Calculated properties

compound, space group, functional, remark, E_form [eV per atom], measured
NaAs3, "R-3m, rhombohedral", PBEsol, -, 0.37, -
Mg2Ni3P, R-3m, PBE, -, -0.49, -
Hf2TiC3, "P-3m1, trigonal", PET-MAD-S 1.6 (machine-learned potential), -, -1.08, -
Mg3InC, "Pm-3m, cubic", PBEsol+SOC, -, 0.12, -
defect chalcopyrite CdGa2Te4, "I-4, tetragonal", r2SCAN, doubtful: it includes the strain energy of another functional's geometry, -0.46, -
NiCuAl2, "P4/mmm, tetragonal", PBE, -, -0.47, -
NbMo2, "I4/mmm, tetragonal", PET-MAD-S 1.6 (machine-learned potential), -, -0.08, -
half-Heusler ZrNiGe, F-43m, PBEsol, -, -0.84, -
CuNi2Si, "Fm-3m, cubic", SevenNet-0 (machine-learned potential), -, -0.35, -
half-Heusler MgAuSn, "F-43m, cubic", LDA, -, -0.53, -
In2GaP2As, "I-4m2, tetragonal", PBE+D3(BJ), -, -0.25, -
Zr2TaWN2, "P4mm, tetragonal", revPBE, -, -0.36, -
TiCu2Pt, "Fm-3m, cubic", LDA, -, -0.34, -
HfRh3, Pm-3m, MACE-MPA-0 (machine-learned potential), -, -0.76, -
Na4MgZn3As4, I-42m, PBEsol, -, -0.46, -
TiLi2Al, "Fm-3m, cubic", r2SCAN, -, 0.09, -
NbMo5Pt2, "P-4m2, tetragonal", r2SCAN, -, -0.17, -
CsCl-type SbIn, "Pm-3m, cubic", PBEsol, -, 0.09, "SbIn (zincblende, F-43m): formation enthalpy = -30.5 kJ/mol (300 K)"
wurtzite BP, "P6_3mc, hexagonal", PBEsol, -, -0.43, "BP (cubic, F-43m): formation enthalpy = -29 kcal/mol (295 K, from violet phosphorus)"
MoAg, "P4/nmm, tetragonal", AM05, -, 0.42, -
Zr2VCN2, "P3m1, trigonal", PBEsol, -, -1.36, -
Pd2In3, "P-3m1, trigonal", PBE, doubtful: it includes the strain energy of another functional's geometry, -0.45, "formation enthalpy = -276.1 kJ/mol (powder, 320 K, tin solution calorimetry)"
ordered Sn0.75Si0.25O2, "Immm, orthorhombic", PBEsol, -, -1.95, -
AgPdSn2, "P-3m1, trigonal", PBEsol, -, -0.29, -
CsRb2Cl3, "P-3m1, trigonal", PET-OMAD-S (machine-learned potential), -, -1.95, -
ordered Zr0.5Ti0.5N, "P-6m2, hexagonal", r2SCAN, -, -1.80, -
ordered NiGe0.25Si0.75, "R3, rhombohedral", LDA, -, -0.41, -
AsAlNP, Pmm2, PET-MAD-S 1.6 (machine-learned potential), -, -0.15, -
half-Heusler VFeSb, -, TPSS, -, -0.18, -
NiCu3, "P4/mmm, tetragonal", LDA, -, 0.01, -
VNbCP, "R3m, rhombohedral", MACE-MPA-0 (machine-learned potential), -, -0.60, -
SrMoS4, I41/a, PBEsol, -, -0.93, -